{"compound": "Y2CoRu", "space_group": "Fm-3m", "system": "(110) surface", "method": "r2SCAN meta-GGA", "surface formation energy [J/m²]": 1.53}
{"compound": "AlCuNbSi", "space_group": "Pmmm", "method": "r2SCAN meta-GGA", "ρ [g/cm³]": 6.22, "formation energy with respect to competing phases [meV atom⁻¹]": 181, "atomisation energy per atom [eV atom⁻¹]": 4.93, "DOS at the Fermi level [per eV per atom]": 0.43}
{"compound": "(001)-oriented Bi11Ni7CoZrEr10 surface", "space_group": "P1", "method": "RPBE", "adsorption energy of atomic carbon at the GGA-RPBE level [eV]": 2.90}
{"compound": "Pb2Hf3C2", "space_group": "C2/m", "method": "r2SCAN meta-GGA", "elastic shear modulus [GPa]": 54, "Young's modulus [GPa]": 133}
{"compound": "Zr2N2Se", "space_group": "I4/mmm", "method": "HSE06 hybrid DFT", "E_form [eV atom⁻¹]": -1.61}
{"compound": "orthorhombic tungsten hexafluoride", "method": "r2SCAN+rVV10", "ρ [g/cm³]": 5.24, "formation energy with respect to competing phases [meV atom⁻¹]": -532, "atomisation energy per atom [eV atom⁻¹]": 4.84, "experimental value": "density 4.56 g/cm³ (orthorhombic)"}
{"compound": "(101)-oriented AlRe4WV2 surface", "space_group": "I4/mmm", "method": "r2SCAN meta-GGA", "workfunction [eV]": 4.71}
{"compound": "YAgSe", "space_group": "Pnma", "method": "HSE06 hybrid DFT", "computed electronic band gap [eV]": 0.00}
{"compound": "TiHf3B8O20", "space_group": "P1", "method": "r2SCAN meta-GGA", "ρ [g/cm³]": 6.15, "formation energy with respect to competing phases [meV atom⁻¹]": 24, "atomisation energy per atom [eV atom⁻¹]": 7.03}
{"compound": "GaSe", "space_group": "P-6m2", "method": "r2SCAN+rVV10", "E_form [eV atom⁻¹]": -0.67, "experimental value": "formation enthalpy -159 kJ/mol (298 K)"}
{"compound": "Zn2OSe", "space_group": "I-42d", "method": "r2SCAN meta-GGA", "magnetic moment [μB per atom]": 0.00}
{"compound": "Pt2Co6Si", "space_group": "Cmcm", "method": "r2SCAN meta-GGA", "mean atomic volume [Å^3/atom]": 12.0}
{"compound": "GaNi10V3", "space_group": "C2/m", "method": "r2SCAN meta-GGA", "B_0 [GPa]": 222}
{"compound": "Cd2Li2S3", "space_group": "R-3m", "method": "HSE06+D3", "computed direct gap E_g^dir [eV]": 3.06, "computed band gap in the presence of spin-orbit coupling [eV]": 2.87, "ρ [g/cm³]": 4.64, "formation energy with respect to competing phases [meV atom⁻¹]": 33}
{"compound": "LaAg35", "space_group": "P4/mmm", "method": "r2SCAN meta-GGA", "magnetic moment [μB per atom]": 0.00}
{"compound": "Al3ZnGeN5", "space_group": "Cm", "method": "r2SCAN meta-GGA", "E_form [eV atom⁻¹]": -1.09}